| Formula | Symmetry | System | Method | Result | measured |
|---|---|---|---|---|---|
| tetragonal Na2CdGeO4 | I-4, No. 82 | - | GGA-PBEsol | static dielectric constant 6.9 | - |
| orthorhombic NbNiMo4 | Cmmm, No. 65 | - | GGA-PBEsol | elastic Debye temperature 379.0 K | - |
| tetragonal K2CuAuI6 | I4/mmm, No. 139 | - | EV93 | onset of strong absorption (10 per μm) 0.805 eV; refractive index at 589 nm 1.259; extinction coefficient at 589 nm 0.855; refractive index at 193 nm 2.286; extinction coefficient at 193 nm 0.974 | - |
| tetragonal UAsTe | I4/mmm, No. 139 | - | GGA-PBEsol | magnetic moment 0.66 μB/atom | saturation moment per atom = 0.43 μB (magnetization) |
| hexagonal VCrGaC | P63mc, No. 186 | - | r2SCAN meta-GGA | density of states within about 0.4 eV of the Fermi level 0.699 states/eV per atom | - |
| MgC2 | P42/mnm | - | HSE06 hybrid DFT | electron effective mass 0.41 m_e | - |
| FrLiHgS2 | I-4m2 | - | GGA-PBEsol | extinction coefficient at 193 nm 1.697 | - |
| cubic Ba2TbSbO6 | Fm-3m, No. 225 | - | HSE06 hybrid DFT | theoretical band gap 4.43 eV | - |
| tetragonal MnPd4CuGa2 | P4/mmm, No. 123 | - | PET-OMat-S (machine-learned potential) | volume 14.5 Å³/atom | - |
| In2GaBNP3 | P1 | -2% biaxial strain in the (010) plane | GW (G0W0 from r2SCAN) | theoretical band gap 0.64 eV | - |
| orthorhombic Ni3Ag5 | Cmmm, No. 65 | FM state | GGA-PBEsol | density of states within about 0.4 eV of the Fermi level 1.234 states/eV per atom; largest spin moment on one atom 0.259 μB | - |
| rhombohedral NiCu6 | R-3, No. 148 | - | HSE06 hybrid DFT | density of states within about 0.2 eV of the Fermi level 0.274 states/eV per atom; shear modulus (Hill average) 52.49 GPa; Young's modulus (Hill average) 139.8 GPa; elastic constant C11 231.5 GPa; elastic constant C12 107.7 GPa; elastic constant C13 82.20 GPa | - |
| orthorhombic Pb3MgS4 | Cmmm, No. 65 | - | GW (G0W0 from r2SCAN) | theoretical smallest direct gap 0.987 eV; median energy of the optical transitions 4.173 eV | - |
| Zr2IrCo | R-3m | - | GGA-PBEsol | volume 16.7 Å³/atom | - |
| orthorhombic ordered Sn0.25Si0.25Ge0.5 | Pmm2, No. 25 | - | HSE06 hybrid DFT | volume 24.9 Å³/atom | - |
| triclinic C4H5N3O2 | P1, No. 1 | P = 2 GPa | sX-LDA | theoretical band gap 2.58 eV | - |
| Fe2PtCu2Ni2 | C2/m | - | MACE-MPA-0 (machine-learned potential) | formation energy -0.05 eV/atom | - |
| orthorhombic C2Cl4N3P | Cmcm, No. 63 | P = 2 GPa | r2SCAN+D3(BJ)-ATM | theoretical band gap 3.80 eV | - |
| hexagonal Nb2NiAl3 | P63/mmc, No. 194 | +2.4% biaxial strain in (10-10), no Poisson relaxation | MACE-MPA-0 (machine-learned potential) | energy relative to the unstrained cell 18.98 meV/atom; mean in-plane stress, positive in tension 7.831 GPa | - |
| hexagonal Mn4ZnGaC2 | P-6m2, No. 187 | - | PBEsol+DMFT | largest lasting moment of a d shell in the paramagnet 1.776 μB; largest instantaneous moment of a d shell 2.525 μB; mass enhancement of the quasiparticles 4.193 | - |
| monoclinic ordered Cs2Rb2Zn0.5Hg0.5Bi2 | C2/m, No. 12 | P = 1.5 GPa | HSE06 hybrid DFT | longest distance from Cs to its first shell of neighbours 4.452 Å; change in volume -11.24 % | - |
| orthorhombic TiAl3Cu12 | Fmm2, No. 42 | uniaxial strain ε = +0.5% along [100] | GGA-PBEsol | volume 12.1 Å³/atom | - |
| trigonal BaAlGeH | P3m1, No. 156 | - | DFT-LDA | volume 20.1 Å³/atom | volume = 21.32 Å³/atom (300 K, diffraction) |
| monoclinic V10Cr | C2/m, No. 12 | - | GGA-PBEsol | volume 12.8 Å³/atom | - |